W3Au [#223], +1.6% axial strain in the [111] direction by AM05 => average volume per atom 15.8 Å³/atom
GdH3 (gadolinium trihydride) [#194], biaxial ε_∥ = -1%, (0001) plane by PET-OMat-S (machine-learned potential) => energy relative to the unstrained structure 1.525 meV/atom, half-trace of the in-plane stress tensor (compression negative) -2.482 GPa
Ba4As2O [I4mm] by GGA-PBEsol => formation enthalpy -1.57 eV per atom
CoPd3 [#59] by GGA-PBEsol => mean density of states in a window of roughly ±0.2 eV centred on E_F 1.211 states/eV per atom, spin polarisation of the electronic states near the Fermi level -73.38 %, largest local spin magnetic moment μ_spin 2.188 μ_B; vs experiment: CoPd3 (alloy, Fm-3m): ordered moment = 2 μB (for Co, neutron diffuse scattering)
Ni3Sn-type Ti3In by MS1 => formation enthalpy -0.20 eV per atom
W2AlInO8 [#8] by r2SCAN-L => optical transition energy (median) 5.275 eV
Ta2Mo5 [R-3m] by AM05 => mean density of states in a window of roughly ±0.2 eV centred on E_F 0.459 states/eV per atom
MgCdSe2 [#38], biaxial ε_∥ = -0.5%, (100) plane by r²SCAN => calculated smallest valence-to-conduction band gap at the same k-point 1.920 eV
In2AlN2As [P3m1], +2% biaxial strain in the (0001) plane, other dimensions held by GAM (remark: doubtful) => energy relative to the unstrained structure 7.493 meV/atom
Pt2In [#194], biaxial ε_∥ = -1%, (0001) plane by r²SCAN => average volume per atom 16.7 Å³/atom
Ag2TaPO6 [#12] by GGA-PBEsol (remark: doubtful) => orientationally averaged effective hole mass (harmonic average) 6.623 m_e
ZrTa2C3 [#139], -1.2% axial strain in the [100] direction by GGA-PBEsol => calculated VBM–CBM gap 0.00 eV
Al3BN2P2 [P3m1] by SevenNet-l3i5 (machine-learned potential) => softest optical mode frequency at q = 0 (negative if unstable) 75.75 cm^-1
CdZn5SSe5 [#156], -1.6% axial strain in the [11-20] direction by r2SCAN0 => calculated VBM–CBM gap 3.25 eV
Sr4Al5Si [Amm2] by SevenNet-0 (machine-learned potential) => softest optical mode frequency at q = 0 (negative if unstable) 41.40 cm^-1
RbOsBr6 [#166], pressurized to 1 GPa by r²SCAN => largest local spin magnetic moment μ_spin 2.060 μ_B